Computed values

* spinel CdIn2Se4 (space group Fd-3m), +1.6% uniaxial strain along [111]: PET-OMat-S (machine-learned potential) E(ε) − E(0) 1.477 meV atom⁻¹, applied uniaxial stress (σ > 0 for tension) 1.090 GPa
* Zr3Sc (space group Pm-3m): DFT-PBE DOS at E_F 1.630 states/eV per atom
* CoZrH3 (space group Cmcm), spin-paired calculation: MS2 (remark: doubtful: it includes the strain energy of another functional's geometry) energy difference ΔE relative to the calculation started from ferromagnetic (FM) order 179.1 meV per Co atom
* CaCuOS (space group Pmmm): LAK mean magnitude of the group velocity on the Fermi surface 6.926 10⁵ m/s
* CoAg (space group P-3m1): DFT-PBE formation energy per atom 0.25 eV atom⁻¹
* HfZr3N4 (space group P-6m2): DFT-PBEsol near-Fermi-level density of states (DOS, window half-width ≈ 0.4 eV) 0.256 states/eV per atom, E_rel (reference: P-3m1 ordering, 25% unlike pairs) 0.058 meV atom⁻¹
* HfPb (space group Pm-3m): DFT-PBE near-Fermi-level density of states (DOS, window half-width ≈ 0.2 eV) 1.304 states/eV per atom
* Mo2V2S7Te (space group P3m1): DFT (LDA) net spin moment 0.06 μ_B/atom
* Cs2SnGeI6 (space group P4/m): DFT-PBEsol a-axis lattice constant 8.381 angstrom, lattice constant c 6.102 angstrom, theoretical density 4.720 g/cm³, mean NN distance 3.163 angstrom
* GaNbO4 (space group C2/m), +0.75% biaxial strain in the (010) plane: PET-OMat-S (machine-learned potential) volume per atom 13.2 Å³/atom; vs experiment: unstrained GaNbO4 (C2): volume 12.59 Å³/atom (diffraction)
* Li3Al2 (space group R-3m), (0001)-plane biaxial strain: +2%: DFT-PBE calculated energy band gap 0.00 eV
* rock-salt lanthanum monoselenide (space group Fm-3m): MACE-MPA-0 (machine-learned potential) shear modulus (VRH average) 32.48 GPa, E_Hill 83.93 GPa, elastic stiffness constant C11 162.3 GPa, elastic stiffness constant C12 19.69 GPa, elastic stiffness constant C44 17.99 GPa, Hill-averaged Poisson ratio 0.292
* rhombohedral boron subnitride B13N2: DFT (r2SCAN) a-axis lattice constant 5.482 angstrom, lattice constant c 12.38 angstrom, theoretical density 2.605 g/cm³, mean NN distance 1.598 angstrom, shortest bond length from N to its first coordination sphere 1.418 angstrom, maximum distance from N to its first-shell neighbors 1.569 angstrom; vs experiment: a = 5.454, c = 12.254 Å (rhombohedral, boron carbide type, hexagonal setting, powder X-ray diffraction), density 2.666 g/cm³
* CrFeB8 (space group P2/m): DFT-PBEsol a-axis lattice constant 4.583 angstrom, b-axis lattice constant 2.923 angstrom, lattice constant c 5.351 angstrom, theoretical density 4.502 g/cm³, mean NN distance 1.773 angstrom, conventional unit cell angle β 90.32 °
* Mg2TiSiO6 (space group R3), -3% strain applied along the [1-100] axis: DFT (LDA) electron effective mass m* 2.13 m_e
* Co3Pd (space group P-6m2): MACE-MPA-0 (machine-learned potential) volume per atom 12.2 Å³/atom
* Bi4AsO4Br (space group C2/m), at p = 2 GPa: DFT-PBEsol volume per atom 19.0 Å³/atom
* α-cristobalite silica (space group P4_12_12): DFT-PBEsol harmonic mean of the directional hole effective masses 1.753 m_e
* xenotime yttrium phosphate: DFT-PBE calculated energy band gap 5.93 eV; vs experiment: optical gap 8.55 eV (powder, 7 K, exciton peak in VUV luminescence excitation spectrum)
* CsLaZr2O6 (space group Amm2): DFT-PBE formation energy per atom -3.12 eV atom⁻¹
* TiCo2Be (space group Fm-3m): DFT-PBEsol (remark: doubtful) near-Fermi-level density of states (DOS, window half-width ≈ 0.2 eV) 0.171 states/eV per atom
* HfSeTe, isolated sheet, isotropic in-plane strain of +6%: PET-OMat-S (machine-learned potential) lowest optical phonon frequency at Γ (imaginary shown as negative) 55.09 1/cm
* monoclinic zirconia, (010)-plane biaxial strain: -0.8%: PBE0@PBE calculated energy band gap 6.34 eV; vs experiment: unstrained ZrO2 (P21/c): band gap 5.5 eV
* Ti2RuNiSi2 (space group P2_1/m): PET-OMat-S (machine-learned potential) formation energy per atom -0.81 eV atom⁻¹
* KTiOTe (space group Pmm2), (010)-plane biaxial strain: +2%: DFT-PBE near-Fermi-level density of states (DOS, window half-width ≈ 0.2 eV) 0.530 states/eV per atom, mean magnitude of the group velocity on the Fermi surface 1.729 10⁵ m/s, spin polarization near E_F 82.56 %, maximum local spin moment 0.886 Bohr magnetons, E(ε) − E(0) 4.352 meV atom⁻¹, average in-plane normal stress (+ tensile, − compressive) 1.275 GPa
* CdZnGa4O8 (space group F-43m): PBE+D3(BJ) calculated energy band gap 2.08 eV
* lead palladium oxide (space group Imma): revTPSS near-Fermi-level density of states (DOS, window half-width ≈ 0.4 eV) 0.074 states/eV per atom
* SnGeO3 (space group C2/m), (001)-plane biaxial strain: -0.75%: vdW-DF-cx electron effective mass m* 0.45 m_e
* bismuth scandate (space group Pm-3m), at p = 5 GPa: AM05 calculated energy band gap 0.90 eV
* magnesium metagermanate (space group R32), (11-20)-plane biaxial strain: -1.6%: DFT-PBE (remark: doubtful) harmonic mean of the directional hole effective masses 2.377 m_e
* InGaAlN3 (space group P3m1): DFT-PBEsol a-axis lattice constant 3.258 angstrom, lattice constant c 8.081 angstrom, theoretical density 5.666 g/cm³, mean NN distance 1.950 angstrom
* antiperovskite Sc3InN (space group Pm-3m), -4.5% biaxial strain in the (001) plane: DFT-PBEsol lowest optical phonon frequency at Γ (imaginary shown as negative) 162.4 1/cm